Simulation summary

formula; symmetry; system; experimental value; method; remark; result
Ir10Au22Be15; P2/m; -; -; r2SCAN; -; "shear modulus μ 39 GPa; elastic modulus 109 GPa"
Sr7PbCu24O32; Pmmm; -; -; r2SCAN+U; -; "density 5.56 g/cc; formation energy ΔE_cp relative to the most competing phases 33 meV atom⁻¹"
CaLaAlHfO6; Pc; (010) facet; -; r2SCAN; -; γ_surf 1.43 J/m^2
V2TcFe; Fm-3m; -; -; r2SCAN; -; V/N 13.1 Å³ per atom
MnFeCo; P21/m; (12-2) facet; -; r2SCAN; -; electron work function 3.69 eV
FeOs; Pm-3m; (210) facet; -; r2SCAN; -; electron work function 4.57 eV
TcGa31Sn7Sb16AsTe8; Cm; -; -; r2SCAN+rVV10; -; E_f -0.15 eV per atom
Nd3Cu2Sc(SO4)4(TeO3)4; P1; -; -; r2SCAN+U; -; "shear modulus μ 27 GPa; elastic modulus 70 GPa"
Y4RhSe3; Cmmm; (010) facet; -; r2SCAN; on the Y2RhSe side of (010), nearest to Rh; E_a(N2(g) dissociative adsorption, r2SCAN) 0.01 eV
CdSiTe3; P42/mnm; -; -; HSE06 with spin-orbit coupling; -; "proportion of Rashba-type spin texture at the CB edge calculated with HSE06 0.00 %; valence-band-edge valley splitting calculated with HSE06 0.000 meV; HSE06+SOC band gap indirectness (E_dir − E_g) 0.03 eV"
Lu3MgAs3Te; P4/nmm; (001) facet; -; r2SCAN+rVV10; -; γ_surf 0.26 J/m^2
Mg2SeS; R-3m; -; -; DD-RSH-CAM with spin-orbit coupling; -; calculated minimum direct energy gap less the fundamental gap with the dielectric-dependent range-separated hybrid DD-RSH-CAM 0.88 eV
Y6Ge17; P-62m; -; -; r2SCAN; -; net spin moment 0.00 μB per atom
MgZrCl6; P-31c; -; -; r2SCAN; -; V/N 27.0 Å³ per atom
NaLiLa7Co4Zn4B4; I4mm; -; -; r2SCAN+rVV10, for its lowest face; -; "surface energy 0.31 J/m^2; WF 2.66 eV"
cristobalite-like GeSe2; I-42d; -; GeSe2 (amorphous, glass): optical gap 2.24 eV (approximate); DD-RSH-CAM with spin-orbit coupling; -; calculated band gap E_g 2.67 eV
MgPdSe; F-43m; -; -; HSE06 with spin-orbit coupling; -; "energy gap E_g from HSE06 with spin-orbit interaction 0.00 eV; signed inversion gap at the HSE06 level (positive if normal, negative if inverted) -1.83 eV"
HoMo2SbO9; C2/c; fluorine incorporated on the oxygen sublattice; -; the study of a defect in HSE06 (on r2SCAN's structures); 4f levels left out; "HSE06 defect acceptor level above the VBM 3.93 eV; HSE06 depth of the defect's deepest level from the nearer band edge 1.64 eV; impurity donor depth below the bottom of the conduction band with the HSE06 hybrid functional 1.64 eV"
NaCa3Hf4N8; R-3m; -; -; r2SCAN; -; "density 7.77 g/cc; formation energy ΔE_cp relative to the most competing phases 65 meV atom⁻¹; E_coh 6.06 eV per atom; density of states at the Fermi level 0.30 per eV per atom"
LiSiB6; Imma; -; -; r2SCAN; -; E_f -0.14 eV per atom
ReSeS; F-43m; -; -; r2SCAN+rVV10; -; "density 8.80 g/cc; formation energy ΔE_cp relative to the most competing phases -6 meV atom⁻¹; E_coh 5.17 eV per atom"
NbCo4Sb2Te2; P42/m; -; -; r2SCAN; -; "highest magnetic moment on any atom 1.60 Bohr magnetons; μ_0M 0.00 T; spin polarization ratio at the Fermi energy (absolute value) 0.00 %"
Ag2TeO3; P21/c; -; volume 15.13 Å³/atom (diffraction); HSEsol; -; V/N 15.0 Å³ per atom
NiPt3Si4; Pm; hydrogen interstitial; -; r2SCAN; -; ΔM_tot of the cell on adding one H atom 0.00 Bohr magnetons